First-principles data

Within r²SCAN, trigonal silver fulminate (AgNCO) (R-3) is found to have a c-axis length of 5.675 angstrom, a calculated density of 3.762 g/cc, a mean nearest-neighbour distance of 1.430 angstrom and a shortest N–neighbor distance in the first coordination shell of 1.175 angstrom. When it is measured, a = 15.427, c = 5.726 Å (trigonal, single crystal, X-ray diffraction) and the density is 3.796 g/cm³ (trigonal, single crystal, X-ray density, X-ray diffraction).
rhombohedral NaIrF6 (R-3, #148) (ε_[1-100] = +1.5%, uniaxial) was studied in r²SCAN (remark: doubtful: two programs disagree under PBEsol), where its c-axis length equals 14.82 angstrom. In experiments on unstrained NaIrF6 (R-3), a = 5.37, c = 14.7 Å (powder XRD).
rhombohedral La6MoO12 (R-3, #148) (-0.75% (10-10) biaxial strain) was studied in r²SCAN, where its c-axis length equals 9.864 angstrom, its calculated density equals 6.174 g/cc, its mean nearest-neighbour distance equals 2.185 angstrom, its shortest La–neighbor distance in the first coordination shell equals 2.319 angstrom, its maximum distance from La to its first-shell neighbors equals 2.773 angstrom and its strain perpendicular to the (10-10) plane equals 0.717 %.
rhombohedral ZnTe (R-3m, #166) was studied in r²SCAN+D3(BJ) (remark: doubtful: two programs disagree under rev-vdW-DF2), where its c-axis length equals 21.07 angstrom.
Within r²SCAN, tetragonal Hf4PdHg (P4/mmm, #123) (remark: doubtful) is found to have a c-axis length of 11.52 angstrom.
Within GGA-PBEsol, rhombohedral BeMg2Zn2Te5 (R3m, #160) (ε_[1-100] = -1.2%, uniaxial) is found to have a c-axis length of 53.82 angstrom, a calculated density of 4.800 g/cc, a mean nearest-neighbour distance of 2.605 angstrom, a shortest Te–neighbor distance in the first coordination shell of 2.423 angstrom, a maximum distance from Te to its first-shell neighbors of 2.783 angstrom and a mean ε_trans of 0.349 %.
rhombohedral RuCuBi2O6 (R3, #146) (P = 2 GPa) was studied in GGA-PBEsol (remark: not the ground state; doubtful), where its c-axis length equals 13.34 angstrom.
trigonal HfP2O6F2 (P-3m1, #164) was studied in HSE06+D3 (remark: doubtful: two programs disagree under rVV10), where its c-axis length equals 6.043 angstrom.
Within HSE, monoclinic AgInTe2O8 (C2/m, #12) (remark: doubtful: two programs disagree under PBEsol) is found to have a c-axis length of 7.819 angstrom.
Within r²SCAN, tetragonal Ag2CuSbTe4 (I-42m, #121) (ε_[100] = -1%, uniaxial) is found to have a c-axis length of 12.96 angstrom, a calculated density of 6.052 g/cc, a mean nearest-neighbour distance of 2.654 angstrom, a shortest Cu–neighbor distance in the first coordination shell of 2.575 angstrom, a maximum distance from Cu to its first-shell neighbors of 2.575 angstrom and a mean ε_trans of 0.414 %.
tetragonal Li3UO4 (I4/mmm, #139) (ε_[100] = +3%, uniaxial) was studied in GGA-PBEsol, where its c-axis length equals 8.315 angstrom, its calculated density equals 6.385 g/cc, its mean nearest-neighbour distance equals 2.048 angstrom, its shortest O–neighbor distance in the first coordination shell equals 1.992 angstrom, its maximum distance from O to its first-shell neighbors equals 2.288 angstrom and its mean ε_trans equals -0.693 %.
Within r²SCAN, tetragonal SrNi2B2N (I4/mmm, #139) (remark: doubtful: two programs disagree under PBEsol) is found to have a c-axis length of 10.27 angstrom.
Within r²SCAN, hexagonal CaS (P63/mmc, #194) (ε_[11-20] = +0.5%, uniaxial) is found to have a c-axis length of 6.904 angstrom, a calculated density of 2.542 g/cc, a mean nearest-neighbour distance of 2.866 angstrom, a shortest S–neighbor distance in the first coordination shell of 2.866 angstrom, a maximum distance from S to its first-shell neighbors of 2.871 angstrom and a mean ε_trans of -0.113 %. In experiments on unstrained CaS (oldhamite, Fm-3m), the density is 2.602 g/cm³ (at STP).
tetragonal PbTiO3 (P4mm) (+3% biaxial strain in the (110) plane) was studied in r²SCAN (remark: doubtful: two programs disagree under PBEsol), where its c-axis length equals 4.487 angstrom. Measurements on unstrained PbTiO3 (tetragonal, P4mm) find a = 3.904, c = 4.151 Å.
trigonal CaInVF6 (P312, #149) was studied in HSE (remark: doubtful: two programs disagree under PBEsol), where its c-axis length equals 5.841 angstrom.
rhombohedral ordered Mg0.75Zn0.25O (R-3m, #166) (ε_[1-100] = -1.6%, uniaxial) was studied in r²SCAN, where its c-axis length equals 29.26 angstrom, its calculated density equals 4.523 g/cc, its mean nearest-neighbour distance equals 2.077 angstrom, its shortest Zn–neighbor distance in the first coordination shell equals 2.107 angstrom, its maximum distance from Zn to its first-shell neighbors equals 2.143 angstrom and its mean ε_trans equals 0.358 %.
Within r²SCAN, monoclinic ordered K1.5Na0.5Te2O5 (Pm, #6) (remark: doubtful: two programs disagree under PBEsol) is found to have a c-axis length of 9.126 angstrom and a conventional unit cell angle β of 106.2 degrees.
Within r²SCAN, trigonal In3NAs2 (P3m1, #156) (+2% (10-10) biaxial strain) is found to have a c-axis length of 10.27 angstrom, a calculated density of 5.772 g/cc, a mean nearest-neighbour distance of 2.410 angstrom, a shortest In–neighbor distance in the first coordination shell of 2.177 angstrom, a maximum distance from In to its first-shell neighbors of 2.684 angstrom and a strain perpendicular to the (10-10) plane of -1.849 %.
Ga5PAsSb3 (R3m) (-0.8% biaxial strain in the (10-10) plane) was studied in r²SCAN, where its c-axis length equals 50.80 angstrom, its calculated density equals 5.317 g/cc, its mean nearest-neighbour distance equals 2.495 angstrom, its shortest P–neighbor distance in the first coordination shell equals 2.350 angstrom, its maximum distance from P to its first-shell neighbors equals 2.512 angstrom and its strain perpendicular to the (10-10) plane equals 0.553 %.
Within HSE, rhombohedral Al3B2As5 (R3m, #160) (-2.4% (10-10) biaxial strain) is found to have a c-axis length of 45.80 angstrom, a calculated density of 4.293 g/cc, a mean nearest-neighbour distance of 2.211 angstrom, a shortest B–neighbor distance in the first coordination shell of 2.034 angstrom, a maximum distance from B to its first-shell neighbors of 2.287 angstrom and a strain perpendicular to the (10-10) plane of 1.470 %.
Within GGA-PBEsol, tetragonal CoPt4Ni (P4/mmm, #123) (ε_[100] = +0.75%, uniaxial) is found to have a c-axis length of 11.17 angstrom, a calculated density of 18.18 g/cc, a mean nearest-neighbour distance of 2.599 angstrom, a shortest Co–neighbor distance in the first coordination shell of 2.605 angstrom, a maximum distance from Co to its first-shell neighbors of 2.720 angstrom and a mean ε_trans of -0.229 %.
Within r²SCAN, tetragonal ordered Hg0.8Zn0.2S (I-4m2, #119) (ε_[100] = -0.5%, uniaxial) is found to have a c-axis length of 29.56 angstrom, a calculated density of 6.948 g/cc, a mean nearest-neighbour distance of 2.501 angstrom, a shortest Hg–neighbor distance in the first coordination shell of 2.556 angstrom, a maximum distance from Hg to its first-shell neighbors of 2.561 angstrom and a mean ε_trans of 0.176 %.
Within r²SCAN, tetragonal ZrNiCuSi2 (I-4m2, #119) (ε_[100] = -2.4%, uniaxial) is found to have a c-axis length of 9.995 angstrom, a calculated density of 6.525 g/cc, a mean nearest-neighbour distance of 2.399 angstrom, a shortest Si–neighbor distance in the first coordination shell of 2.280 angstrom, a maximum distance from Si to its first-shell neighbors of 2.311 angstrom and a mean ε_trans of 0.719 %.
Within HSE, orthorhombic Ba2ZnO3 (Immm, #71) (remark: doubtful: two programs disagree under PBEsol) is found to have a c-axis length of 13.24 angstrom.
Within r²SCAN, tetragonal Zn3WN4 (I-42m, #121) (-2% (100) biaxial strain) is found to have a c-axis length of 8.946 angstrom, a calculated density of 7.551 g/cc, a mean nearest-neighbour distance of 1.929 angstrom, a shortest N–neighbor distance in the first coordination shell of 1.874 angstrom, a maximum distance from N to its first-shell neighbors of 2.038 angstrom and a strain perpendicular to the (100) plane of 2.328 %.
Within r²SCAN, tetragonal TiPtNiZn (I-4m2, #119) (ε_[100] = -0.75%, uniaxial) is found to have a c-axis length of 7.304 angstrom, a calculated density of 11.28 g/cc, a mean nearest-neighbour distance of 2.640 angstrom, a shortest Pt–neighbor distance in the first coordination shell of 2.647 angstrom, a maximum distance from Pt to its first-shell neighbors of 2.720 angstrom and a mean ε_trans of 0.325 %.
rhombohedral ordered Ga0.8Al0.2As0.6Sb0.4 (R3m, #160) (-2.4% (10-10) biaxial strain) was studied in r²SCAN, where its c-axis length equals 49.48 angstrom, its calculated density equals 5.280 g/cc, its mean nearest-neighbour distance equals 2.468 angstrom, its shortest Sb–neighbor distance in the first coordination shell equals 2.558 angstrom, its maximum distance from Sb to its first-shell neighbors equals 2.609 angstrom and its strain perpendicular to the (10-10) plane equals 1.562 %.
rhombohedral Zn3MoO6 (R3, #146) (+2% (0001) biaxial strain) was studied in r²SCAN (remark: doubtful: two programs disagree under PBEsol), where its c-axis length equals 14.23 angstrom and its strain perpendicular to the (0001) plane equals 2.368 %.
Within r²SCAN, L11 AuCu (remark: doubtful: two programs disagree under PBEsol) is found to have a c-axis length of 12.60 angstrom.
Within r²SCAN, tetragonal Pb3Sn2SeTe4 (I4mm, #107) (ε_[100] = +2.4%, uniaxial) is found to have a c-axis length of 32.25 angstrom, a calculated density of 7.187 g/cc, a mean nearest-neighbour distance of 3.045 angstrom, a shortest Sn–neighbor distance in the first coordination shell of 2.828 angstrom, a maximum distance from Sn to its first-shell neighbors of 3.429 angstrom and a mean ε_trans of -0.705 %.
tetragonal Cu2GaBS4 (I-4, #82) (ε_[100] = +4.5%, uniaxial) was studied in HSE, where its c-axis length equals 9.637 angstrom, its calculated density equals 4.166 g/cc, its mean nearest-neighbour distance equals 2.087 angstrom, its shortest Ga–neighbor distance in the first coordination shell equals 2.290 angstrom, its maximum distance from Ga to its first-shell neighbors equals 2.298 angstrom and its mean ε_trans equals -1.454 %.
cassiterite (SnO2) (+1% (100) biaxial strain) was studied in HSE, where its c-axis length equals 3.220 angstrom, its calculated density equals 6.892 g/cc, its mean nearest-neighbour distance equals 2.059 angstrom, its shortest O–neighbor distance in the first coordination shell equals 2.059 angstrom, its maximum distance from O to its first-shell neighbors equals 2.069 angstrom and its strain perpendicular to the (100) plane equals -1.267 %. Experimentally, unstrained SnO2 (P42/mnm) has a density of 6.95 g/cm³ (298 K). Experimentally, unstrained SnO2 (tetragonal, P42/mnm) has a = 4.738, c = 3.187 Å.